* Ga₂ZnP₂I₂, freestanding sheet: PBE+D3(BJ) theoretical VBM–CBM gap 1.82 eV
* (100)-oriented Ga₃As₂Sb surface [No. 119], 10.3 Å film: r2SCAN meta-GGA theoretical VBM–CBM gap 0.78 eV
* GeSiO₄ [No. 65]: PBE0@PBE theoretical VBM–CBM gap 5.39 eV
* K2CuAs [Cmcm]: HSE06 hybrid DFT theoretical VBM–CBM gap 1.73 eV
* (001)-oriented B1 InN surface, 7.1 Å film: DFT (PBE) theoretical VBM–CBM gap 0.00 eV [measured: bulk InN (phase not stated): band gap 0.7 eV (typical value)]
* Sn₄Ge₃C [No. 215]: PW91 theoretical VBM–CBM gap 0.00 eV
* rock-salt ZrN [Fm-3m], (110) surface, 9.8 Å film: DFT (PBEsol) theoretical VBM–CBM gap 0.00 eV [measured: bulk ZrN (NaCl type, Fm-3m): band gap 0 eV (a metal, no gap)]
* Zr2SnPtS8 [C2/m]: DFT-LDA theoretical VBM–CBM gap 0.60 eV
* (112̄0)-oriented 2H-InCuO₂ surface [No. 194], 5.0 Å film: DFT-LDA theoretical VBM–CBM gap 0.26 eV
* TiAl2 [Cmmm], (010) surface, 12.2 Å film: LDA (VWN) theoretical VBM–CBM gap 0.00 eV
* (112̄0)-oriented ZrHfCN surface [No. 160], 6.5 Å film: rev-vdW-DF2 theoretical VBM–CBM gap 0.00 eV
* zinc cadmium oxide ZnCd₃O₄ [No. 215]: DFT (PBE) theoretical VBM–CBM gap 0.00 eV [measured: ZnCd3O4 (alloy, Fm-3m): optical gap 2.8 eV]
* In₃Se₂S [No. 8], freestanding sheet, 2 layers: PBE0@PBE theoretical VBM–CBM gap 2.45 eV
* Pd₃P₂S₈ [No. 164], freestanding sheet, 2 layers: DFT (PBEsol) theoretical VBM–CBM gap 1.63 eV [measured: Pd3P2S8 (P-3m1): optical gap 2.57 eV (nanostructure, 2 layers, UV-Vis absorption onset)]
* (110)-oriented zinc blende SiGe surface, 3.9 Å film, hydrogen-capped: r2SCAN+rVV10 theoretical VBM–CBM gap 2.41 eV [measured: Si0.5Ge0.5 (alloy, amorphous): optical gap 1.45 eV (film, hydrogenated a-Si,Ge:H, about 50 at.% Ge, glow discharge, Tauc plot)]
* normal spinel Al₂MgO₄: HSE06@PBE theoretical VBM–CBM gap 7.06 eV